Simulation summary

DFT (PBE) predicts that a (100) slab of güggenite (MgCu₂O₃) (4.1 Å film) (remark: doubtful) has a valence band maximum below the vacuum level of 5.13 eV.
DFT (PBE) gives substitutional Ca on the La site (CaLa) in LaLuO₂S (P3m1) (under +1.5% of biaxial strain in the (0001) plane (on the ordered crystal's own axes), 1 in 7) a lattice constant a of 4.024 Å, a unit-cell edge length c of 7.871 Å, an average distance from the impurity site to the 3 nearest atoms of 2.438 Å and a change in average atomic volume of -0.388 %.
HSE06@PBE gives a (010) slab of GeSiN₂O (Cc) (11.4 Å film) a valence band maximum below the vacuum level of 7.53 eV.
DFT-LDA predicts that a (010) slab of W₂GeSi₃ (Amm2) (6.9 Å film) (remark: doubtful: it includes the strain energy of another functional's geometry) has a surface energy γ of 2.51 J m⁻².
PBEsol0 gives La₂O₃ (C2/m) (under -4.5% of biaxial strain in the (11-20) plane) a calculated widest gap in the density of states around EF of 5.679 eV and a calculated energy of the lowest unoccupied state relative to the highest occupied state of 5.679 eV. Experiment gives unstrained La2O3 (P-3m1) a band gap of 6.0 eV (approximate).
PET-MAD-S 1.6 (machine-learned potential) predicts that a neutral N interstitial (Nᵢ) in Zr₃CN₂ (P3̄m1) (36-atom cell, from the pure elements) has a formation energy E_f of 1.88 eV.
MACE-MPA-0 (machine-learned potential) predicts that substitutional Si on the Al site (SiAl) (site 1 of 3) in Al₃GaO₆ (Cm) (1 in 9) has a ΔE_sub of 2.24 eV.
DFT (PBEsol) gives CaAgP (P-62m) a K0 of 78 GPa.
optB86b-vdW gives a 2D sheet of WSSe (Cm) (2 layers) (remark: doubtful) an E_vac − E_CBM of 4.12 eV.
r2SCAN+D3(BJ) gives 1T-TaS2 (P-3m1) an atomic volume of 19.3 Å3/atom. In experiments on TaS2 (Fmm2), the volume is 35.06 Å³/atom (diffraction).
r2SCAN+rVV10 gives substitutional Sn on the As site (SnAs) (site 1 of 2) in Al₅P₃As₂ (R3m) (1 in 6) (remark: doubtful: it includes the strain energy of another functional's geometry) a ΔE_sub of 2.91 eV.
hybrid DFT (HSE06) gives HfSn3S8 (Cm) a calculated widest gap in the density of states around EF of 1.134 eV and a calculated energy of the lowest unoccupied state relative to the highest occupied state of 1.134 eV.
HSE06@PBE gives a (001) slab of HfSiO₄ (P2₁/c) (5.0 Å film) a valence band maximum below the vacuum level of 7.40 eV.
DFT (PBE) predicts that a (001) slab of Ni₃Te₂ (P2₁/m) (15.2 Å film) has a ⟨dNN⟩ of 2.513 Å, a film thickness (nucleus to nucleus) of 13.59 Å and a smallest interatomic separation of 2.437 Å.
WC gives a (0001) slab of Ru (12.9 Å film) (remark: doubtful: it includes the strain energy of another functional's geometry) a surface energy γ of 2.97 J m⁻².
DFT (PBEsol) predicts that RhPt (R-3m) has a near-Fermi-level density of states (DOS, window half-width ≈ 0.2 eV) of 1.682 states/eV per atom and an average Fermi velocity of 4.350 10⁵ m/s.